Computed values

Within rev-vdW-DF2, PbHfCO (P3m1) (at 3 GPa) is found to have a calculated band gap of 0.00 eV. B1 YN (-3% uniaxial strain along [110]) was studied in DFT (PBEsol), where its calculated band gap equals 0.00 eV. In the lab, unstrained YN (Fm-3m) shows a band gap of 1.5 eV. Within DFT (PBEsol), Rb₂Ge₂Cl₃Br₃ (P4̄m2, No. 115) (on the lattice of Cs2Ge2Cl3Br3) is found to have a calculated band gap of 0.45 eV. RbSn₂N₃O₁₂ (R3̄, No. 148) was studied in DFT (PBEsol), where its calculated band gap equals 2.58 eV. Within GLLB-SC, Pb₄SSe₂Te (Pm, No. 6) is found to have a calculated band gap of 2.01 eV. Within hybrid DFT (HSE06), magnesium lead mercury sulfide (MgPb₂Hg₃S₆) (P4/mmm, No. 123) is found to have a calculated band gap of 0.00 eV. Within PBE0@PBE, Mo₂S₃Se (P3m1, No. 156) is found to have a calculated band gap of 1.82 eV. In experiments on Mo2S3Se (alloy, P63/mmc), the optical gap is 1.79 eV (1 layer, photoluminescence). tungsten molybdenum selenide (W₃MoSe₈) (Pmm2, No. 25) was studied in hybrid DFT (HSE06), where its calculated band gap equals 1.29 eV. Within DFT (LDA), wurtzite BeSe (P63mc) is found to have a calculated band gap of 3.73 eV. As measured, BeSe (F-43m) has a band gap of 4.0 eV. Within DFT (PBE), PbSnSTe (Pmm2) (+3% biaxial strain in the (001) plane, other dimensions held) is found to have a calculated band gap of 0.20 eV. copper gold telluride (CuAuTe₂) (R3̄m, No. 166) was studied in DFT (PBE), where its calculated band gap equals 0.00 eV. Within hybrid DFT (HSE06), yttrium scandium indium nitride (YSc₂InN₄) (P4mm, No. 99) (at 5 GPa) is found to have a calculated band gap of 1.42 eV.